First-principles data

According to SCAN, ScInGaN3 in P3m1 (-2.4% biaxial strain in the (10-10) plane) (remark: doubtful: the cell isn't fully relaxed) has a mean electron mass of 0.44 electron masses.
According to DFT (LDA), Cs2TaBiS6 in Fm-3m (remark: doubtful: it includes the strain energy of another functional's geometry) has an energy of formation of -0.86 eV per atom.
According to r2SCAN+rVV10, cubic ruthenium diselenide has a calculated smallest direct gap of 0.616 eV.
At the DFT-PBE level, PtCdS2 in P4/mmm (remark: without LO-TO splitting) shows a top optical phonon of 277 cm⁻¹.
At the DFT-PBEsol level, an isolated sheet of CdPb5O6 (-0.5% uniaxial strain in its plane, at right angles to a shortest lattice vector) shows an ionization potential of 4.59 eV.
According to DFT-PBE, Pd14Ni6Bi7 in R-3 has a volume of 17.4 Å³ per atom.
At the PBE+D3(BJ) level, AuGaCl4 in C2/m (at 0.5 GPa) shows a longest distance from Cl to its first shell of neighbours of 2.434 Å and a change in volume of -3.016 %.
According to rigid-ion Morse (force field), Ca3MgO4 in P4/mmm has a shear modulus (Hill average) of 70.15 GPa, a Young's modulus (Hill average) of 177.5 GPa, an elastic constant C11 of 210.7 GPa, an elastic constant C12 of 109.5 GPa, an elastic constant C13 of 53.87 GPa and an elastic constant C33 of 276.7 GPa.
At the DFT-PBEsol level, HfZrTi2Si4 in Pm shows a volume of 15.8 Å³ per atom.
According to GW (G₀W₀@PBE), InAlN2 in P3m1 (+2% biaxial strain in the (0001) plane) has a calculated smallest direct gap of 1.725 eV. When Al0.5In0.5N (alloy, wurtzite, P63mc) is measured, the optical gap is 2.56 eV (film, sputtered on sapphire, degenerate n-type 10^20-10^21 cm-3, Burstein-Moss shifted).
At the DFT (LDA) level, Ga2AlAs3 in P3m1 (on the lattice of Ga2AlP3) shows a static permittivity of 12.2.
According to DFT-PBEsol, In3GaP3Sb in Pm (-0.5% uniaxial strain along [010]) has a volume of 26.1 Å³ per atom.
At the PBE+U level, Gd2Fe3Si6 in Cmmm shows a lattice constant a of 9.357 Å, a lattice constant b of 10.37 Å and a lattice constant c of 3.659 Å.
At the DFT (LDA) level, PtTe in R-3m (+1% biaxial strain in the (0001) plane) shows a density of states within about 0.2 eV of the Fermi level of 0.496 states/eV per atom, a mean Fermi velocity of 7.797 10⁵ m/s, an energy relative to the unstrained cell of 2.125 meV/atom and a mean in-plane stress, positive in tension of 1.533 GPa.
According to PET-OMAD-S (machine-learned potential), Au3Mg in Pm-3m has a shear modulus (Hill average) of 29.85 GPa, a Young's modulus (Hill average) of 83.16 GPa, an elastic constant C11 of 161.7 GPa, an elastic constant C12 of 112.9 GPa, an elastic constant C44 of 34.17 GPa and a Poisson's ratio (Hill average) of 0.393.
According to DFT-PBE, LaYAl2O6 in R32 has a mean electron mass of 1.30 electron masses.
At the DFT (LDA) level, TaWCN in Pmn21 shows a density of states within about 0.2 eV of the Fermi level of 0.099 states/eV per atom.
According to DFT-PBE, hexagonal close-packed nickel (remark: without LO-TO splitting) has a top optical phonon of 285 cm⁻¹.
At the GFN1-xTB (tight binding) level, MoW3S6Se2 in Cm (+1.6% uniaxial strain along [001], other dimensions held) (remark: doubtful) shows a mean electron mass of 1.04 electron masses.
At the BLYP level, KCuMoN2 in P-4m2 (-1% uniaxial strain along [100]) shows a density of states within about 0.2 eV of the Fermi level of 0.566 states/eV per atom.
At the DFT (LDA) level, SnGeTe2 in Cm shows a volume of 28.3 Å³ per atom.
According to PBE0@PBE, Li4Cd2SnGeS8 in Pm (at 0.5 GPa) has a calculated smallest direct gap of 3.915 eV.
At the DFT-PBEsol level, Ni2NF in R3m shows a calculated band gap of 0.00 eV.
According to PET-OMat-S (machine-learned potential), Au2NiAg in F-43m has a lowest optical phonon at the zone centre (negative if imaginary) of 105.3 cm⁻¹.
At the DFT-PBE level, Nb2WCrN4 in Amm2 (+1% biaxial strain in the (001) plane) shows a net moment of 0.20 μB per atom.
According to SevenNet-l3i5 (machine-learned potential), RuNi5Cu in P-6m2 has an energy of formation of 0.07 eV per atom.
At the HSE06@PBE level, SnCSiO6 in P2 shows a calculated smallest direct gap of 4.768 eV.
At the GFN1-xTB (tight binding) level, SnBi4Te7 in P-3m1 (+3.6% biaxial strain in the (0001) plane, other dimensions held) shows an energy relative to the unstrained cell of 26.92 meV/atom and a mean in-plane stress, positive in tension of 3.476 GPa.
At the DFT-r2SCAN level, α-gallium phosphate in P3121 (at 16 GPa) shows a volume of 10.1 Å³ per atom. Experimentally, GaPO4 (P3121) at ambient pressure has a volume of 12.60 Å³/atom (173 K, diffraction).
At the DFT-PBEsol level, CuZnSSe in P3m1 (+1% biaxial strain in the (10-10) plane) shows a density of states within about 0.2 eV of the Fermi level of 0.486 states/eV per atom and a mean Fermi velocity of 3.846 10⁵ m/s.
According to DFT-PBEsol, TaSnSe4 in P-3m1 (-1.5% biaxial strain in the (0001) plane) has a density of states within about 0.2 eV of the Fermi level of 0.320 states/eV per atom.
According to PBE+D3(BJ), rock-salt LuTe in Fm-3m has a volume of 26.7 Å³ per atom. When it is measured, the volume is 26.48 Å³/atom (diffraction).